Computed values

Q: What does TPSS give for Sr2LuPO6 (space group #225) (initial structure: R-3)?
A: The volume is 11.7 A^3/atom.

Q: What does AM05 give for SrPtAs (space group #109)?
A: The volume is 22.7 A^3/atom.

Q: What does r²SCAN give for ordered Hg0.4Zn0.6S0.2Se0.8 (space group #160) ((11-20)-plane biaxial strain: +2.4%)?
A: The volume is 25.3 A^3/atom.

Q: What does GFN1-xTB (tight binding) give for ordered In0.6Al0.4P0.6As0.4 (space group #44) ((001)-plane biaxial strain: +1%)?
A: The volume is 24.7 A^3/atom.

Q: What does HSE06 give for Pb2SnS3 (space group #59)?
A: The volume is 26.8 A^3/atom.

Q: What does PET-MAD-S 1.6 (machine-learned potential) give for magnesium carbonate (MgCO3) (space group #150) (-2% [0001] uniaxial strain)?
A: The volume is 9.3 A^3/atom.
Measurements on unstrained MgCO3 (R-3c) find a volume of 9.30 Å³/atom (diffraction).

Q: What does PBEsol give for GdCuO2 (space group #194) ((0001)-plane biaxial strain: -1%)?
A: The volume is 15.5 A^3/atom.

Task: estimate the r²SCAN result for Zn6Se2TeS3 (space group #1).
Answer: volume 22.0 A^3/atom

Task: estimate the rVV10 result for Al2Se2S (space group #8).
Answer: volume 22.6 A^3/atom

Task: estimate the PBEsol result for HfNbMo2N4 (space group #156).
Answer: volume 10.4 A^3/atom

Q: What does MACE-MPA-0 (machine-learned potential) give for V5Ge (space group Cmmm)?
A: The volume is 13.3 A^3/atom.

Task: estimate the r²SCAN result for ordered In0.6Al0.4Sb (space group #119).
Answer: volume 32.8 A^3/atom

Task: estimate the HSEsol result for MoNb5N6 (space group #189).
Answer: volume 10.2 A^3/atom

Q: What does HSE06 give for Fe3GaSi2 (space group #191) ((0001)-plane biaxial strain: +1.6%)?
A: The volume is 14.5 A^3/atom.

Task: estimate the PET-OMat-S (machine-learned potential) result for GaAl4N2P3 (space group I-4m2) (-2.4% biaxial strain in the (001) plane).
Answer: volume 15.7 A^3/atom

Task: estimate the PET-OMAD-S (machine-learned potential) result for HgZn3S4 (space group P-43m).
Answer: volume 20.6 A^3/atom

Task: estimate the HSE06 result for Ba3P6N8O6 (space group #147).
Answer: volume 13.2 A^3/atom
Measurements on Ba3P6N8O6 (P-3) find a volume of 13.03 Å³/atom (297 K, diffraction).

Task: estimate the r²SCAN result for dimolybdenum nitride (Mo2N) (space group #194).
Answer: volume 12.0 A^3/atom
As measured, Mo2N (I41/amd) has a volume of 11.76 Å³/atom (diffraction).

Q: What does LDA give for Sr2Ir2AlSi (space group #99) ((001)-plane biaxial strain: -3%)?
A: The volume is 21.7 A^3/atom.

Q: What does r²SCAN give for tantalum pentoxide (Ta2O5) (space group #59) ((100)-plane biaxial strain: -0.8%)?
A: The volume is 13.7 A^3/atom.
In experiments on unstrained Ta2O5 (Pmmm), the volume is 12.73 Å³/atom (diffraction).

Q: What does HSE06 give for CMo2 (space group #164)?
A: The volume is 12.2 A^3/atom.

Q: What does optB88-vdW give for Sb3S2 (space group I4/mmm)?
A: The volume is 25.3 A^3/atom.

Q: What does r²SCAN give for TaGe (space group P-6m2)?
A: The volume is 16.8 A^3/atom.

Task: estimate the MACE-MPA-0 (machine-learned potential) result for Sc2SSe2 (space group #71) (at 3 gigapascals).
Answer: volume 22.0 A^3/atom

Task: estimate the MACE-MPA-0 (machine-learned potential) result for ordered Pd2In0.5Ga0.5Al2 (space group #12) (at 6 gigapascals).
Answer: volume 16.3 A^3/atom

Task: estimate the rev-vdW-DF2 result for ScGe2BiSe5 (space group P3m1).
Answer: volume 25.1 A^3/atom

Q: What does PET-OMat-S (machine-learned potential) give for V6CuAg3 (space group Amm2)?
A: The volume is 14.7 A^3/atom.

Q: What does PBEsol give for Pb2IrBiO6 (space group #148)?
A: The volume is 14.3 A^3/atom.

Q: What does MACE-MPA-0 (machine-learned potential) give for Mg2PdAg (space group P4/mmm)?
A: The volume is 17.4 A^3/atom.

Task: estimate the BEEF-vdW result for Ti2MoB2 (space group #127).
Answer: volume 11.5 A^3/atom

Q: What does HSE06 give for ordered Cd0.8Zn0.2Se0.2Te0.8 (space group #119) ((001)-plane biaxial strain: -1.5%)?
A: The volume is 32.3 A^3/atom.

Task: estimate the PBEsol result for Sr2Mg5Ga3 (space group #38).
Answer: volume 24.9 A^3/atom